Computed values

Calculations on a neutral gallium interstitial (Ga(i)) in Y6GaBi2 (P-62m) (27-site supercell) with DFT (LDA) yield a density of electronic states g(E) within roughly 0.4 eV on either side of the Fermi level of 1.093 states/eV per atom. With DFT (r2SCAN), we obtain for a cadmium-for-thallium substitution (Cd(Tl)) in NaLa2TlTe4 (P2/m) (1/4 substitution) a highest spin moment of any atom of 0.412 μ_B. Calculations on Ba2MoO4 (I4/mmm) with DFT (r2SCAN) yield a calculated band gap E_g of 0.00 eV. Calculations on Ga substituting for Cu in NiAs-type SnCu (P63/mmc) (1 in 16) with optB88-vdW (remark: doubtful) yield a density of electronic states g(E) within roughly 0.4 eV on either side of the Fermi level of 0.327 states/eV per atom. With DFT (PBEsol), we obtain for a germanium-for-tin substitution (Ge(Sn)) (site 1 of 2) in Ni8AgCu4Sn3 (Pmmm) (1/6 substitution) a density of electronic states g(E) within roughly 0.4 eV on either side of the Fermi level of 0.475 states/eV per atom. Calculations on a sheet of W2MoS4Te2 (Cm) (1 layer) with HSE06+D3 (remark: doubtful) yield an IP of 5.12 eV. With DFT (PBEsol), we obtain for the (100) face of AuCu2In4 (C2/m) (3.6 Å thick layer) a surface energy γ of 0.94 J m⁻². With MACE-MPA-0 (machine-learned potential), we obtain for PtNi12Sb3 (P4/mmm) a bulk elastic modulus of 174 GPa. With r2SCAN+rVV10, we obtain for BaZnSe2 (P42/m) a calculated largest energy gap near the Fermi level of 2.198 eV and a calculated energy gap between occupied and unoccupied states of 2.198 eV. Calculations on a neutral vacancy on the scandium sublattice (V(Sc)) (site 3 of 3) in Sc5BiTe4 (Immm) (30-site supercell) with DFT (PBEsol) yield a density of electronic states g(E) within roughly 0.4 eV on either side of the Fermi level of 0.614 states/eV per atom. With DFT (PBEsol), we obtain for the (110) face of Ir2Ni5Ga (Fmmm) (4.2 Å thick layer) an average nearest-neighbor distance of 2.502 Å, a slab thickness between the outermost nuclei of 2.371 Å and a shortest interatomic contact of 2.486 Å. Calculations on Sc4FeRh3 (I4/mmm) with DFT (PBEsol) (remark: without LO-TO splitting) yield a highest phonon wavenumber at q = 0 (without LO–TO splitting) of 333 1/cm. Calculations on the (10-10) face of Zr3PtNi2Zn3 (P-62m) (12.0 Å thick layer) with PBEsol+DMFT yield a largest lasting magnetic moment of any d shell in the paramagnetic regime of 0.051 μ_B, a largest instantaneous d-shell magnetic moment of 1.030 μ_B and a quasiparticle mass renormalisation of 1.046. Calculations on the (100) surface of TaWO4 (Pmn21) (8.3 Å film) with HSE12s+SOC yield an electron work function of 3.28 eV. In the lab, bulk AsP (alloy, Cmce) shows a band gap of 0.23 eV (FTIR absorption). Calculations on a two-dimensional crystal of AsP (P3m1) (4-layer stack) with HISS yield a calculated band gap E_g of 0.62 eV. With DFT (r2SCAN), we obtain for Sr2CuSi (R3m) a calculated band gap E_g of 0.00 eV.